Computed values

Compound; Space group; Theory; Remark; ΔE_f [eV/atom]; measured
InBN₂; P-4m2, No. 115; DFT (LDA); doubtful: it includes the strain energy of another functional's geometry; -0.31; -
HfZr3C4; Pm-3m; PET-OMAD-S (machine-learned potential); -; -0.95; -
hexagonal cadmium sulphide; -; DFT (PBE); -; -0.66; formation enthalpy -144.3 kJ/mol (wurtzite, 298 K)
Ni-Ag-Cu compound NiAgCu₂; P4/mmm, No. 123; DFT (PBEsol); -; 0.14; -
ordered Ga₀.₅In₀.₅P; P3m1, No. 156; DFT (LDA); -; -0.28; -
Ti-Ag-Al compound TiAgAl₂; P4/mmm, No. 123; DFT (r2SCAN); -; -0.31; -
molybdenum vanadium carbide MoVC₂; P-3m1, No. 164; DFT (PBEsol); -; -0.14; -
breithauptite (nickel antimonide); P6₃/mmc, No. 194; DFT (PBE); -; -0.27; formation enthalpy -65.3 kJ/mol
A15 Mo3Ga; Pm-3n; DFT (PBEsol); -; -0.20; formation enthalpy -66.4 kJ/mol, or -0.172 eV/atom (powder, high-temperature direct synthesis calorimetry)
HfMoN2; P-6m2; PET-OMAD-S (machine-learned potential); -; -1.08; -
magnesium mercury telluride MgHg₂Te₃; P3m1, No. 156; DFT (LDA); -; -0.38; -
Sc-In compound Sc₂In; P6₃/mmc, No. 194; DFT (PBEsol); -; -0.43; -